DFT results

tetragonal Pt5TlSi [P4/mmm, #123], +0.75% isotropic strain within the (001) plane by SevenNet-0 (machine-learned potential) -> volume 16.8 Å³ per atom
orthorhombic Sr2NbVO7 [Cmc2_1, #36] by PBE+U -> volume 13.8 Å³ per atom
hexagonal Ce [P6_3/mmc, #194] by PET-OMat-S (machine-learned potential) -> volume 26.8 Å³ per atom; vs experimental value: Ce (Fm-3m): volume = 34.37 Å³/atom (diffraction)
ZrGeO4 [I-4m2] by RPBE -> volume 13.0 Å³ per atom; vs experimental value: ZrGeO4 (I41/a): volume = 10.41 Å³/atom (diffraction)
hexagonal Y2O2S by MACE-MPA-0 (machine-learned potential) -> volume 16.7 Å³ per atom
monoclinic FeZn3Si2O8 [P2_1/c, #14] by PBE+U -> volume 11.1 Å³ per atom
FeNi2O4 [Fd-3m], -0.75% biaxial strain in the (001) plane by SevenNet-0 (machine-learned potential) -> volume 10.4 Å³ per atom
monoclinic Cs2BiSbO4 [C2, #5], C2 configuration, 100% heteroatomic pairs by MACE-MPA-0+D3(BJ) (machine-learned potential) -> volume 23.7 Å³ per atom
β′-ZnAg by PW91 -> volume 16.0 Å³ per atom; vs experimental value: volume = 15.72 Å³/atom (diffraction)
cubic SnTe, +1% isotropic strain within the (110) plane by revPBE -> volume 34.1 Å³ per atom; vs experimental value: unstrained SnTe (Fm-3m): volume = 31.55 Å³/atom (diffraction)
orthorhombic ordered AlP0.25As0.5Sb0.25 [Amm2, #38] by r²SCAN+D3(BJ)-ATM -> volume 23.6 Å³ per atom
mackinawite (FeS) [P4/nmm, #129] by rVV10 -> volume 16.4 Å³ per atom; vs experimental value: volume = 16.98 Å³/atom (diffraction)